Simulation summary

At the r2SCAN+rVV10 level, V_Se× in TiZrS₂Se₂ in P3̄m1, No. 164 (24-atom host supercell) shows a mean outward relaxation of the nearest neighbours around the defect of 0.013 Å and a maximum host-atom displacement of 0.021 Å.

Experimentally, bulk Y2O3 (bixbyite, Ia-3) has a band gap of 5.5 eV. According to HSE06@PBE, the (11-20) surface of A-type Y2O3 in P-3m1 (3.6 Å film) has a theoretical minimum direct band gap of 4.559 eV.

According to DFT (PBEsol), the (100) face of scrutinyite (PbO₂) (slab thickness = 5.1 Å) has a mean nearest-neighbour (NN) spacing of 2.054 Å, a film thickness t from the outermost nuclear positions of 4.697 Å and a smallest interatomic separation of 2.038 Å.

At the DFT (PBE) level, a (001) film of Ag (about 8 Å thick, with Pd for the outermost Ag) shows a theoretical bandgap of 0.00 eV.

At the DFT (PBE) level, the (111) surface of Pd3Li in Pm-3m (4.5 Å film) shows a mean nearest-neighbour (NN) spacing of 2.711 Å, a film thickness t from the outermost nuclear positions of 2.400 Å and a smallest interatomic separation of 2.699 Å.

According to r2SCAN+D3(BJ)-ATM, Asᵢ× in InGa₆As₂Sb₅ in R3m, No. 160 (42-atom host supercell) has a mean density of states in a window of roughly ±0.4 eV centred on E_F of 0.101 states/eV per atom.

At the DFT (PBE) level, the tetragonal SiS₂(110) surface (slab thickness = 13.6 Å) (remark: doubtful: it includes the strain energy of another functional's geometry) shows a surface energy σ of 0.59 J/m^2.

According to r2SCANh, the (110) surface of Mg3ZnO4 in P4/mmm (10.6 Å film) has a theoretical minimum direct band gap of 4.399 eV.

At the r2SCAN+D3(BJ) level, a sheet of ScHO2 in Cmc21 (2 layers) shows a cleaving energy of 0.93 J/m^2.

At the DFT (PBE) level, the rocksalt HfC(001) surface (slab thickness = 16.3 Å) shows a mean density of states in a window of roughly ±0.2 eV centred on E_F of 0.124 states/eV per atom.

According to PBE0@PBE, the cubic SrF₂(311) surface (slab thickness = 10.4 Å) has a theoretical bandgap of 8.14 eV.

At the PBE+D4 level, the ordered AlP₀.₅As₀.₅(112̄0) surface in P3m1, No. 156 (slab thickness = 5.9 Å) shows an electron affinity (EA) of 4.50 eV.

At the DFT (PBE) level, N_H (next to 2 Ga, 2 H and 1 Zr) in ZrGaH₃ in C2/c, No. 15 (1/18 substitution) shows a mean density of states in a window of roughly ±0.4 eV centred on E_F of 0.231 states/eV per atom.

At the hybrid DFT (HSE06) level, the (110) surface of CrTaO4 in I41md (4.6 Å film) shows a largest single-site spin moment (m_max) of 2.385 μB.

In experiments on LiInSe2 (I-42d), a = 5.807, c = 11.81 Å (powder). At the DFT (PBEsol) level, chalcopyrite LiInSe2 in I-42d shows a lattice parameter a of 5.950 Å and a cell parameter along the c axis of 11.68 Å.

According to LDA (VWN), a (111) film of Co (about 14 Å thick, with Rh for the outermost Co) has a mean density of states in a window of roughly ±0.2 eV centred on E_F of 1.351 states/eV per atom, a spin polarization P close to the Fermi level of -39.09 % and a largest single-site spin moment (m_max) of 1.791 μB.

According to DFT (PBEsol), In substituting for Cd in CdAl2S4 in I41/amd (1 in 4) (remark: doubtful) has a cell spin magnetic moment of 0.438 μB and a largest single-site spin moment (m_max) of 0.104 μB.

At the DFT (PBE) level, Bᵢ× in Mo₃B₂ in P4/mbm, No. 127 (30-atom host supercell) shows a mean density of states in a window of roughly ±0.4 eV centred on E_F of 0.535 states/eV per atom.

At the hybrid DFT (HSE06) level, the ordered Hf₀.₅Zr₀.₅Se₂(100) surface in I4̄m2, No. 119 (slab thickness = 10.5 Å) shows an electron affinity (EA) of 5.06 eV.

According to DFT (PBEsol), CaBi₂ in Cmcm, No. 63 has a formation enthalpy of -0.59 eV per atom.

At the DFT (PBE) level, SiGeO4 in C2221 shows a density of 2.979 g/cm^3, a lattice parameter a of 7.180 Å, a b-axis lattice constant of 7.189 Å, a cell parameter along the c axis of 7.113 Å and a mean interatomic distance between silicon and its 4 nearest neighbouring atoms of 1.636 Å.

At the r2SCAN+rVV10 level, Geᵢ× in GeBi₂Se₄ in R3m, No. 160 (28-atom cell, chemical potentials of the pure elements) (remark: doubtful) shows an E_f of 1.88 eV.

According to DFT (PBE), the AgPdAl₂(110) surface in Fm3̄m, No. 225 (slab thickness = 4.4 Å) has a WF of 4.56 eV.

At the PET-OMAD-S (machine-learned potential) level, a neutral P-on-In antisite in In4P3N in P-43m (32-atom cell, from the pure elements) shows an E_f of 1.32 eV.

When SrRuO3 (perovskite, Pnma) is measured, the work function is 5.2 eV. According to DFT (r2SCAN), the orthorhombic SrRuO₃(001) surface (slab thickness = 11.1 Å) has a WF of 4.56 eV.

According to rVV10, a 2D slab of GaS in R3̄m, No. 166 (3-layer slab) has an electron affinity (EA) of 4.48 eV.

According to DFT (PBEsol), the (100) surface of Fe2PtPd in I4/mmm (7.6 Å film) has a surface energy σ of 2.34 J/m^2.

According to PW91, the 4H-Ge(0001) surface (d_slab = 6.7 Å, hydrogen termination) (remark: doubtful: it includes the strain energy of another functional's geometry) has a surface energy referenced to the bulk and molecular H₂ of 0.229 J/m^2.

Experimentally, VO2 (P21/c) has a work function of 4.81 eV. At the DFT (PBE) level, the rutile VO₂(001) surface in P4₂/mnm, No. 136 (slab thickness = 7.1 Å) shows a WF of 4.82 eV.

When SiO2 (phase not stated) is measured, the mean surface energy is 0.307 J/m² (silica). According to SevenNet-0 (machine-learned potential), the SiO₂(010) surface in Cc, No. 9 (slab thickness = 13.2 Å) has a surface energy σ of 1.69 J/m^2.

At the HSE06+D3(BJ) level, a sheet of Sb2TeS2 (remark: doubtful: it includes the strain energy of another functional's geometry) shows an enthalpy of mixing from the two-dimensional end members Sb₂Te₃ and Sb₂S₃ of the same structure type of 28.44 meV per atom.

At the rSCAN level, Si₂GeO₆ in C2, No. 5 (remark: doubtful: it includes the strain energy of another functional's geometry) shows a formation enthalpy of -2.54 eV per atom.